First-principles data

Ta5S8 (space group P63/mmc) by r2SCAN -> rms displacement along one axis at 0 K (Ta) 0.028 Å, rms displacement along one axis at 0 K (S) 0.044 Å
SiSe (space group Cmc2$_{1}$, orthorhombic), for T = 300 K by r²SCAN+rVV10 -> lattice thermal conductivity (a) 17 W/(m K), lattice thermal conductivity (b) 1.3 W/(m K), lattice thermal conductivity (c) 14 W/(m K)
NdMnO$_{3}$ (neodymium manganese oxide) (space group Pnma, orthorhombic) by r²SCAN+U (remark: 4f levels left out) -> calculated band gap 0.18 eV
Ca$_{2}$MgO$_{3}$ (calcium magnesium oxide) (space group Immm, orthorhombic), valence-band holes by r²SCAN with spin–orbit coupling -> Seebeck coefficient at 300 K (doping 1e+18 per cm³) 608 μV/K, Seebeck coefficient at 300 K (doping 1e+19 per cm³) 412 μV/K, Seebeck coefficient at 300 K (doping 1e+20 per cm³) 232 μV/K, Seebeck coefficient at 300 K (doping 1e+21 per cm³) 102 μV/K
CdGeO3 ilmenite (space group R-3), at 600 K by r2SCAN -> frequency below which heat is carried (50%) 61 cm-1, frequency below which heat is carried (90%) 224 cm-1
NaYMgWO$_{6}$ (space group P2$_{1}$, monoclinic) by r2SCAN -> elastic constant (C11) 243 GPa, elastic constant (C12) 95.5 GPa, elastic constant (C13) 89.3 GPa, elastic constant (C22) 243 GPa, elastic constant (C23) 90.9 GPa, elastic constant (C33) 234 GPa
CsBa$_{2}$SnS$_{4}$Cl (space group I4/mcm, tetragonal), for T = 600 K by r²SCAN+rVV10 -> frequency below which heat is carried in 100 nm grains (50%) 38 cm-1, frequency below which heat is carried in 100 nm grains (90%) 106 cm-1
Cu$_{2}$O (copper oxide) (space group Fd$\bar{3}$m, cubic) by r2SCAN (remark: without LO-TO splitting) -> top optical phonon 691 cm-1; vs experimental value: Cu2O (cuprite, Pn-3m): highest zone-centre phonon = 605 cm⁻¹ (single crystal, infrared reflectance with Kramers-Kronig transformation)